Calculated properties

crystal, space group, system, theory, remark, result, measured
ZrTiNbN3, Imm2, "(010) surface, 4.4 Å film", DFT (r2SCAN), -, vacuum work function 2.6 eV, -
wurtzite magnesia, "P63mc, no. 186", "(11-20) facet, slab thickness = 8.3 Å", DFT (PBEsol), -, mean NN distance 1.934 Å; vertical distance between the film's topmost and bottommost nuclei 6.563 Å; shortest nearest-neighbor distance 1.903 Å, -
CoPtGeSi, "P21, no. 4", -, DFT (PBE), -, shortest nearest-neighbor distance 2.362 Å, -
Nb3Se2S4, P1, "sheet, 2 layers", DFT (PBE), -, vacuum work function 5.9 eV, -
Sn4S6TeSe, "Pm, no. 6", -, PBEsol+D3(BJ), -, average volume per atom 23 A^3/atom, -
CoNi2Si6, "P-3m1, no. 164", "(11-20) facet, slab thickness = 3.8 Å", DFT (PBE), doubtful, "near-Fermi-level density of states (DOS, window half-width ≈ 0.2 eV) 0.436 states/eV per atom", -
Al5P3As2, "R3m, no. 160", "(11-20) facet, slab thickness = 7.9 Å", DFT (PBE), -, ionization potential 5.5 eV, -
W3Cr2MoN6, "R3, no. 146", -, DFT (PBE), doubtful: it includes the strain energy of another functional's geometry, enthalpy of formation -0.5 eV atom⁻¹, -
SrCu2Sb2, "P4/nmm, no. 129", "(1 1 0) facet, slab thickness = 4.5 Å", DFT (r2SCAN), -, surface energy γ 0.6 J/m², -
PdNiGe2, "Pmn21, no. 31", -, DFT (PBE), -, "near-Fermi-level density of states (DOS, window half-width ≈ 0.2 eV) 0.261 states/eV per atom", -
Ag3Pt, "Pm-3m, no. 221", -, DFT (PBEsol), -, "near-Fermi-level density of states (DOS, window half-width ≈ 0.4 eV) 0.306 states/eV per atom; direction-averaged Drude plasma frequency 7.103 eV; ρ_0λ averaged over transport directions 9.445 10⁻¹⁶ Ω m²; alloy formation energy referenced to the Fm-3m phases of platinum and silver 15.89 meV per atom", -
Al3PAs2, P3m1, "Ti substituting for Al (site 2 of 6), 1 in 18", DFT-LDA, -, net spin magnetic moment per cell 1.001 μB; maximum local spin moment 0.693 μB, -
GaAl4P5, "Imm2, no. 44", "neutral V_P (next to 3 Al and 1 Ga), periodic cell with 30 atoms", DFT (r2SCAN), -, average outward displacement of the defect's nearest neighbors -0.188 Å; maximum host-atom displacement 0.314 Å, -
ZrPtSi2, Pmc21, "(010) surface, 20.8 Å film", DFT (PBE), -, vacuum work function 3.0 eV, -
Ga3P2As, "Imm2, no. 44", "(1 0 0) facet, slab thickness = 3.9 Å", PET-OMAD-S (machine-learned potential), -, surface energy γ 0.7 J/m², -
AgAlO2, P63/mmc, "Cd substituting for Al, 1 in 8", HSE06+D3(BJ), -, calculated maximum gap around the Fermi energy 2.150 eV; calculated energy gap between occupied and unoccupied states 0.000 eV; net spin magnetic moment per cell 1 μB; maximum local spin moment 0.130 μB, undoped AgAlO2 (Pna21): band gap = 2.95 eV (powder)
Sr3CrN3, "P63/m, no. 176", "(0001) facet, slab thickness = 7.9 Å", DFT (PBE), doubtful, mean NN distance 2.121 Å; vertical distance between the film's topmost and bottommost nuclei 5.160 Å; shortest nearest-neighbor distance 1.727 Å, -
Au8PbGe3, "P-4m2, no. 115", -, SevenNet-l3i5 (machine-learned potential), -, enthalpy of formation 0.1 eV atom⁻¹, -
ScAg2, "I4/mmm, no. 139", "(0 0 1) facet, slab thickness = 17.9 Å", optB88-vdW, -, "near-Fermi-level density of states (DOS, window half-width ≈ 0.2 eV) 0.655 states/eV per atom", -
wurtzite GaN, P63mc, "(10-10) surface, 5.5 Å film", DFT (r2SCAN), doubtful: it includes the strain energy of another functional's geometry, surface energy γ 1.7 J/m², -
Ni3RhCu2Al2, "Fmm2, no. 42", -, DFT (PBEsol), -, average nearest-neighbor distance around Rh (CN = 12) 2.563 Å, -
PdCd3, "Pm-3m, no. 221", "(1 1 1) facet, slab thickness = 7.2 Å", vdW-DF-cx, doubtful, "near-Fermi-level density of states (DOS, window half-width ≈ 0.2 eV) 0.440 states/eV per atom", -
NiCdSn2, -, "(10-10) film, about 7 Å thick (on the ordered crystal's own axes), with Ga for the outermost Sn", DFT (PBEsol), -, vacuum work function 4.1 eV, -
ScBi2AlO6, "R-3, no. 148", -, DFT (PBEsol), -, cell length a 5.620 Å; cell parameter along the c axis 13.24 Å, -
Mg2CdZnO4, "P4/mmm, no. 123", "neutral Mg_Cd, 32-site supercell, all Δμ = 0 relative to the elemental phases", DFT (PBE), -, defect formation energy -4.4 eV, -
Ti2CN, "C2/m, no. 12", "(0 1 0) facet, slab thickness = 4.5 Å", DFT (PBEsol), -, mean NN distance 2.064 Å; vertical distance between the film's topmost and bottommost nuclei 3.103 Å; shortest nearest-neighbor distance 2.013 Å, -
wurtzite aluminum nitride, -, "neutral V_Al, N-rich chemical potentials, 36 atoms per supercell, biaxial ε_∥ = -0.5% in (0001)", WC, doubtful: it includes the strain energy of another functional's geometry, defect formation energy 6.7 eV, -
delafossite copper indium oxide, "R-3m, no. 166", "(10-10) facet, slab thickness = 3.8 Å", PET-OMat-S+D3(BJ) (machine-learned potential), -, surface energy γ 1.4 J/m², -
ZrSn2S6, -, "P_S (next to 1 Sn and 2 Zr) in a sheet, with 5.56% phosphorus", DFT (r2SCAN), doubtful, vacuum work function 6.5 eV, -
GaAl7N8, "Pm, no. 6", "C_N (site 2 of 8), with 6.25% carbon", DFT (PBEsol), -, cell length a 7.425 Å; unit cell dimension b 3.133 Å; cell parameter along the c axis 7.378 Å; average distance from the dopant site to its 4 nearest neighbors 1.956 Å; relative change in mean atomic volume 1.119 %, -
TiMoWReS8, "Pmm2, no. 25", -, DFT (PBE), -, "near-Fermi-level density of states (DOS, window half-width ≈ 0.4 eV) 0.414 states/eV per atom", -
GeSi3, "Pmc21, no. 26", "(0 1 0) facet, H-terminated 13.4 Å slab", DFT (r2SCAN), -, z_max − z_min of the non-H nuclei in the slab 11.07 Å; minimum pair distance r_min (H atoms omitted) 2.347 Å, -